First-principles data

Within optB88-vdW, Ni2Si (P-62m, no. 189) (at p = 5 GPa) is found to have an average DOS within approximately ±0.2 eV of the Fermi level of 0.374 states/eV per atom.

fcc Fe (Fm-3m, no. 225) was studied in DFT (PBE) (remark: not the ground state; doubtful: the run may have ended in a false, metastable or unconverged electronic or spin state), where its average DOS within approximately ±0.2 eV of the Fermi level equals 1.565 states/eV per atom, its Fermi velocity averaged over the Fermi surface equals 3.641 10⁵ m/s, its spin polarisation near the Fermi level equals 19.04 % and its largest single-site spin moment (m_max) equals 1.128 μ_B. Measurements on Fe (Fm-3m) find an ordered moment of 0.7 μB (γ, for Fe, neutron diffraction).

Within SCAN, rutile NbO2 (P4_2/mnm, no. 136) (at p = 8 GPa) is found to have an average DOS within approximately ±0.2 eV of the Fermi level of 0.422 states/eV per atom.

A nanosheet of WAsBr (biaxial strain ε_∥ = +0.5%) was studied in DFT (LDA) (remark: doubtful), where its average DOS within approximately ±0.2 eV of the Fermi level equals 0.249 states/eV per atom.

WSi2 (Fm-3m, no. 225) was studied in optB88-vdW, where its average DOS within approximately ±0.2 eV of the Fermi level equals 0.766 states/eV per atom and its energy relative to the P6222 phase equals 684.4 meV per atom.

AlNb (Cmmm, no. 65) was studied in DFT (PBEsol), where its average DOS within approximately ±0.2 eV of the Fermi level equals 0.450 states/eV per atom.

Within PBE+D3(BJ), Cu2PF (P-4m2, no. 115) (remark: doubtful: it relaxed to a cell whose proportions differ from the given one's by over 8%) is found to have an average DOS within approximately ±0.2 eV of the Fermi level of 0.261 states/eV per atom and a Fermi velocity averaged over the Fermi surface of 6.240 10⁵ m/s.

ZnPdSr2Si6 (Cm, no. 8) (at p = 15 GPa) was studied in revPBE, where its average DOS within approximately ±0.2 eV of the Fermi level equals 0.217 states/eV per atom.

HfNb2N3 (P-3m1) was studied in DFT (PBE), where its average DOS within approximately ±0.2 eV of the Fermi level equals 0.413 states/eV per atom.

TaZrTi2N4 (C2/m) (on the lattice of HfZrTi2N4) was studied in DFT (PBEsol), where its average DOS within approximately ±0.2 eV of the Fermi level equals 0.418 states/eV per atom.

MoTaS2Se2 (P3m1, no. 156) was studied in vdW-DF-cx, where its average DOS within approximately ±0.2 eV of the Fermi level equals 0.442 states/eV per atom.

AgAuY2Sb4 (P-4m2, no. 115) was studied in DFT (r2SCAN), where its average DOS within approximately ±0.2 eV of the Fermi level equals 0.230 states/eV per atom.

Within DFT (r2SCAN), GaPbNi4Mn2 (R-3m, no. 166) is found to have an average DOS within approximately ±0.2 eV of the Fermi level of 0.481 states/eV per atom, a spin polarisation near the Fermi level of -19.89 % and a largest single-site spin moment (m_max) of 3.769 μ_B.

PtRu3 (Pm-3m, no. 221) was studied in PBE+SOC, where its average DOS within approximately ±0.2 eV of the Fermi level equals 1.066 states/eV per atom and its Fermi velocity averaged over the Fermi surface equals 5.340 10⁵ m/s.

AgAu (P6_3/mmc, no. 194) was studied in PBE+rVV10L, where its average DOS within approximately ±0.2 eV of the Fermi level equals 0.281 states/eV per atom and its Fermi velocity averaged over the Fermi surface equals 8.059 10⁵ m/s.

Nb2C (P-3m1, no. 164) was studied in DFT (r2SCAN), where its average DOS within approximately ±0.2 eV of the Fermi level equals 0.334 states/eV per atom.

Within DFT (r2SCAN), D023 Al3Hf (I4/mmm, no. 139) is found to have an average DOS within approximately ±0.2 eV of the Fermi level of 0.272 states/eV per atom and a melting temperature of 1774 K. Experiment gives it a melting point of 1863 K (assessed phase diagram).

CrB-type PtZr was studied in DFT (PBE), where its average DOS within approximately ±0.2 eV of the Fermi level equals 0.464 states/eV per atom and its Fermi velocity averaged over the Fermi surface equals 4.242 10⁵ m/s.

Al3Rh (P-6m2, no. 187) was studied in DFT (PBEsol), where its average DOS within approximately ±0.2 eV of the Fermi level equals 0.485 states/eV per atom and its Fermi velocity averaged over the Fermi surface equals 5.332 10⁵ m/s.

PtTe2 (P-3m1) was studied in LDA (VWN), where its average DOS within approximately ±0.2 eV of the Fermi level equals 0.410 states/eV per atom and its Fermi velocity averaged over the Fermi surface equals 5.804 10⁵ m/s.

Within DFT (PBE), rhombohedral Sb (R-3m, no. 166) (under biaxial strain of +2% in the (0001) plane, other dimensions fixed) (remark: doubtful) is found to have an average DOS within approximately ±0.2 eV of the Fermi level of 0.074 states/eV per atom.

Within SCAN, Al5CuW2 (P4/mmm, no. 123) (ε_biax = -0.8% in the (110) plane) (remark: doubtful) is found to have an average DOS within approximately ±0.2 eV of the Fermi level of 0.094 states/eV per atom.

Within MS2, simple cubic Bi (Pm-3m, no. 221) is found to have an average DOS within approximately ±0.2 eV of the Fermi level of 0.521 states/eV per atom and a Fermi velocity averaged over the Fermi surface of 17.58 10⁵ m/s.

Within DFT (PBE), NiCoGe2 (Pmc2_1, no. 26) (ε_biax = +0.75% in the (100) plane) is found to have an average DOS within approximately ±0.2 eV of the Fermi level of 0.395 states/eV per atom, a strain energy per atom of 0.638 meV per atom and an average in-plane stress (tensile positive) of 0.790 GPa.